formula	space group	case	theory	remark	result	observed
ordered Sn₀.₂₅Si₀.₇₅(100) surface	#31	H-capped slab of thickness 4.0 Å	HSE06@PBE	-	computed smallest direct gap 2.666 eV	-
In₂AlP₂As	#156	-	revTPSS	-	computed electronic band gap 0.65 eV	-
NbVP₂(010) surface	#44	8.2 Å thick film	PET-MAD-S 1.6 (machine-learned potential)	-	surface energy 2.82 J m-2	-
ordered Zr₀.₅Ti₀.₅Si₂(110) surface	#22	4.2 Å thick film	PBE	-	workfunction 3.61 eV	-
RuRhAl2	P4/mmm	neutral Rh-on-Ru antisite, 32-atom cell	PBEsol	doubtful	average DOS within approximately ±0.4 eV of the Fermi level 0.342 states/eV per atom	-
PbF2	Fm-3m	(111) surface, 13.6 Å film	HSE06@PBE	-	valence band maximum below the vacuum level 7.60 eV	-
lithium hexafluorohafnate(101̄0) surface	#162	12.9 Å thick film	PBE	-	computed smallest direct gap 7.633 eV	-
ordered Cd₀.₅Zn₀.₅O(100) surface	#31	8.5 Å thick film	PBEsol+D3(BJ)	-	valence band maximum below the vacuum level 5.62 eV	-
ordered Zr₀.₅Ti₀.₅N	#166	neutral Zr_Ti, 28-atom supercell, referenced to the pure elements	LDA	-	E_form 0.16 eV	-
SnSSe	-	Cl_S in a sheet, doped with 25% chlorine	PBE+D3	-	computed largest energy gap near the Fermi level 0.977 eV; computed HOMO-LUMO gap 0.000 eV	-
Ag₂AlInW₄O₁₆	#3	-	PET-MAD-S 1.6+D3(BJ) (machine-learned potential)	-	G_H 38.14 GPa; VRH-averaged elastic modulus E 102.6 GPa; highest Γ-point phonon frequency of the simulation cell 925.7 cm^-1; ΔH_mix relative to AgInW₂O₈ (P2/c) and AgAlW₂O₈ (P2/c) 12.00 meV per atom; VRH Poisson's ratio 0.346; polycrystalline P-wave velocity 4.548 km/s	-
NiPdSi(110) surface	#216	5.9 Å thick film	PBE	-	average DOS within approximately ±0.2 eV of the Fermi level 0.332 states/eV per atom	-
TaWS₄	#164	N_S (site 4 of 4), on 1 of 24 sublattice sites	PET-OMat-S (machine-learned potential)	doubtful: it includes the strain energy of another functional's geometry	ΔE_sub 0.98 eV	-
Al2AsP	P-4m2	-	PBEsol	-	compression modulus 79 GPa	-
SnPt3S3Se3Te2	Pm	-	MACE-MPA-0 (machine-learned potential)	doubtful: it relaxed to a cell whose proportions differ from the given one's by over 8%	G_H 12.50 GPa; VRH-averaged elastic modulus E 32.61 GPa; highest Γ-point phonon frequency of the simulation cell 321.6 cm^-1; VRH Poisson's ratio 0.304; polycrystalline P-wave velocity 2.518 km/s; polycrystalline transverse sound velocity 1.335 km/s	-
Na₂MnCoAs₂	#115	neutral V_Mn, 24-atom supercell, referenced to the pure elements	MACE-MPA-0 (machine-learned potential)	-	E_form 0.81 eV	-
2H delafossite copper gallium oxide	-	neutral V_Cu, (0001)-oriented, in-plane biaxial strain of -1%, supercell size 32 atoms	PBE	-	average outward breathing displacement of the defect's nearest neighbours 0.051 angstrom; largest displacement of a host atom 0.051 angstrom	-
HgZn3Te3Se	Cm	-	PET-MAD-S 1.6 (machine-learned potential)	-	G_H 21.05 GPa; VRH-averaged elastic modulus E 54.92 GPa; highest Γ-point phonon frequency of the simulation cell 195.3 cm^-1; ΔH_mix relative to HgZn₃Se₄ (Cm) and HgZn₃Te₄ (Cm) 12.74 meV per atom; VRH Poisson's ratio 0.304; polycrystalline P-wave velocity 3.472 km/s	-
Cd₆TeS₃Se₂	#8	-	SevenNet-l3i5 (machine-learned potential)	-	compression modulus 47 GPa	-
LaRu2P2	I4/mmm	-	PBEsol	-	unit cell dimension a 4.014 angstrom; lattice constant c 10.58 angstrom; density 7.846 g cm⁻³; average nearest-neighbor distance 2.494 angstrom; shortest interatomic distance 2.317 angstrom	a = 4.025, c = 10.662 Å (ThCr2Si2-type tetragonal, powder X-ray diffraction)
pyrochlore Sn₂Ta₂O₇	-	-	LDA	doubtful: it includes the strain energy of another functional's geometry	formation energy per atom -2.53 eV/atom	-
SrCu₂Sb₂	#129	Au_Cu (5-fold site), doped with 25% gold	PBE	-	unit cell dimension a 4.585 angstrom; lattice constant c 11.32 angstrom; average distance from the dopant site to its 5 nearest neighbors 2.869 angstrom; volume change per atom 4.117 %	-
HfSSe	Cm	-	r2SCAN	-	computed largest energy gap near the Fermi level 1.040 eV; computed HOMO-LUMO gap 1.040 eV	-
RhCo	#194	-	PBEsol	-	elastic tensor component C12 159.7 GPa; elastic tensor component C13 115.4 GPa; elastic tensor component C33 417.2 GPa; elastic tensor component C44 87.54 GPa; largest on-site spin moment 1.756 μ_B; VRH Poisson's ratio 0.281	-